Simulation summary

At the hybrid DFT (HSE06) level, the (0 0 1) RhAsTe surface in P213 (t_film = 6.2 Å) shows a calculated smallest direct gap of 0.839 eV.

At the WC level, the (0001) Zn3Zr surface in P63/mmc (t_film = 4.3 Å) (remark: doubtful: it includes the strain energy of another functional's geometry) shows a surface energy of 1.50 J/m2.

At the rVV10 level, a 2D form of InYI6 in C2 (3-layer) shows an ionization energy of 6.35 eV.

In the lab, Pb3O4 (P42/mbc) shows a band gap of 2.1 eV (powder, optical). According to hybrid DFT (HSE06), Pb3O4 in P42/mbc has a calculated widest gap near the Fermi level of 2.171 eV and a calculated gap between filled and empty levels of 2.171 eV.

According to HSE06+D3(BJ), SiGe3S8 in P1 (remark: doubtful: it includes the strain energy of another functional's geometry) has a formation energy of -0.57 eV/atom.

At the DFT-PBEsol level, a neutral interstitial Cu atom in PdCa2H4 in I4/mmm (35-atom simulation cell, with respect to the elemental phases) shows a formation energy of 1.09 eV.

At the DFT (r2SCAN) level, the (0 1 0) Sc3P2 surface in Pnma (t_film = 7.5 Å) shows a density of states within about 0.2 eV of the Fermi level of 0.749 states/eV per atom.

According to DFT (r2SCAN), P incorporated on the N sublattice in BiCsN in C2/m (1/8 substitution) has a density of states within about 0.4 eV of the Fermi level of 0.513 states/eV per atom.

At the DFT-PBEsol level, a neutral Ti-on-Au antisite in SnAu2Ti in P4/mmm (32-atom simulation cell) shows a density of states within about 0.4 eV of the Fermi level of 0.729 states/eV per atom.

At the DFT (r2SCAN) level, a neutral vacant Zn site (site 2 of 5) in ordered Mg0.125Cd0.25Zn0.625O in Pm (32-atom simulation cell) shows a net spin moment of the cell of 1.972 μB and a largest spin moment on one atom of 0.352 μB.

At the DFT (r2SCAN) level, a neutral Hf-on-Ga antisite in HfVGaN in P-3m1 (32-atom cell) shows a mean outward shift of the defect site's first shell of neighbours of 0.041 Å and a largest shift of a host atom of 0.110 Å.

Measurements on AgGaS2 (I-42d) find a shear modulus of 19 GPa, a Young's modulus of 52 GPa, a C11 of 86.5 GPa (chalcopyrite), a C12 of 58.4 GPa (chalcopyrite, Brillouin scattering), a C13 of 59.6 GPa (average of published measurements) and a C33 of 75.8 GPa (chalcopyrite, Brillouin scattering). At the DFT (LDA) level, chalcopyrite AgGaS2 in I-42d shows a shear modulus (Hill average) of 23.07 GPa, a Young's modulus (Hill average) of 63.10 GPa, an elastic constant C11 of 101.6 GPa, an elastic constant C12 of 72.51 GPa, an elastic constant C13 of 68.50 GPa and an elastic constant C33 of 93.32 GPa.

According to DFT-PBEsol, the (11-20) ordered Cd0.4Zn0.6S0.4Se0.6 surface in R3m (t_film = 6.0 Å) has an electron affinity of 3.93 eV.

At the DFT (r2SCAN) level, a neutral vacant S site (next to 4 Co) in VNiCo4S8 in R3m (28-atom simulation cell) (remark: doubtful) shows a density of states within about 0.4 eV of the Fermi level of 0.306 states/eV per atom, a spin polarisation near the Fermi level of 19.20 %, a net spin moment of the cell of 6 μB and a largest spin moment on one atom of 2.171 μB.

According to hybrid DFT (HSE06), a neutral Fe vacancy in Cu3FeSe4 in P-43m (32-atom cell) has a net spin moment of the cell of 10.15 μB and a largest spin moment on one atom of 3.511 μB.

According to MACE-MPA-0 (machine-learned potential), the (10-10) surface of Pb4S2SeTe in R-3m (3.7 Å film) has a surface energy of 0.33 J/m2.

According to r2SCAN+SOC, Hf2ZrS in Cmcm has a density of states within about 0.4 eV of the Fermi level of 0.563 states/eV per atom.

According to hybrid DFT (HSE06), BeLa3AlS7 in P63 has a calculated widest gap near the Fermi level of 3.009 eV and a calculated gap between filled and empty levels of 3.009 eV.

At the r2SCAN+rVV10 level, the (0 1 0) SnPb5S6 surface in C2/m (t_film = 18.7 Å) shows a surface energy of 0.55 J/m2.

According to PBEsol+D3(BJ), a neutral P-on-N antisite in In4NP2As in Amm2 (32-atom simulation cell, with respect to the elemental phases) (remark: doubtful: it includes the strain energy of another functional's geometry) has a formation energy of -1.13 eV.

At the HSEsol level, B incorporated on the Ga sublattice (next to 4 As) in ordered In0.6Ga0.4P0.4As0.6 in Imm2 (1/6 substitution) shows a calculated widest gap near the Fermi level of 1.041 eV and a calculated gap between filled and empty levels of 1.041 eV.

At the DD-r2SCANH level, a neutral vacant F site (site 3 of 6) in V2NiF12 in P-1 (45-atom simulation cell) shows a calculated gap between filled and empty levels of 3.609 eV, a net spin moment of the cell of 7 μB and a largest spin moment on one atom of 1.822 μB.

According to r2SCAN+SOC, the (001) surface of BaIr4Si4 in I4/m (8.2 Å film) has a work function of 4.39 eV.

According to DFT-PBEsol, a neutral Rh-on-B antisite in CoRh2ScB in P4/mmm (30-atom simulation cell) has a mean outward shift of the defect site's first shell of neighbours of 0.063 Å and a largest shift of a host atom of 2.205 Å.